First-principles data

| compound | symmetry | case | measured | method | remark | top optical phonon [cm⁻¹] |
|---|---|---|---|---|---|---|
| CaAl$_2$Si$_2$O$_8$ (CAS2) | P$\bar{3}$, No. 147 | - | - | PBEsol | without LO-TO splitting | 1155 |
| ordered Mg$_{0.2}$Cd$_{0.8}$S | R3m, No. 160 | -3.6% (11$\bar{2}$0) biaxial strain | - | PBEsol | without LO-TO splitting | 379 |
| CoScZn | Imma, No. 74 | - | - | PBEsol | without LO-TO splitting | 326 |
| Ga$_3$GdO$_6$ | R3, No. 146 | [0001] axis strained uniaxially by -2.4% | - | r2SCAN | without LO-TO splitting | 707 |
| LaPd | Cmcm, No. 63 | - | - | HSE06 | without LO-TO splitting | 122 |
| BaNbO$_6$ScSr | Cm, No. 8 | +1% (001) biaxial strain | - | r2SCAN+D3(BJ)-ATM | without LO-TO splitting | 804 |
| CuFr$_5$O$_2$Se | P4/mmm, No. 123 | lattice parameters set to Fr$_5$CuO$_2$Po values | - | PBEsol | without LO-TO splitting | 589 |
| Hg$_2$MgTe$_4$Zn | P3m1, No. 156 | - | - | PET-OMat-S+D3(BJ) (machine-learned potential) | without LO-TO splitting | 267 |
| InGa4As2Sb3 | Imm2 | +1% biaxial strain in the (001) plane | - | r2SCAN | without LO-TO splitting | 246 |
| hexagonal iron germanide | P6/mmm, No. 191 | -1.5% (10$\bar{1}$0) biaxial strain | unstrained FeGe (cubic B20, P213): highest zone-centre phonon 290 cm⁻¹ (single crystal, far-infrared reflectivity) | MACE-MPA-0 (machine-learned potential) | without LO-TO splitting | 339 |
| K$_4$Sb$_2$Zn | R$\bar{3}$m, No. 166 | - | - | HSE06 | without LO-TO splitting | 278 |
| Al$_2$CuGaGe$_2$Sc$_3$ | Amm2, No. 38 | - | - | PBEsol | without LO-TO splitting | 341 |